In5P3As2 [Cm], (010) surface, 6.4 Å film
functional: DFT-PBE
calculated band gap: 0.7 eV
observed: In5P3As2 (alloy, F-43m): band gap = 0.93 eV (film, 4 K, photoluminescence)

CoAgCu2 [P-6m2], (11-20) surface, 5.2 Å film
functional: DFT-PBEsol
WF: 4.4 eV

GeO2, (101) film, about 7 Å thick, with S for the outermost O
functional: DFT-PBEsol
conduction band minimum below the vacuum level: 5.2 eV

monoclinic Sn2Ge2SSe3 [No. 6]
functional: GLLB-SC
calculated band gap: 1.1 eV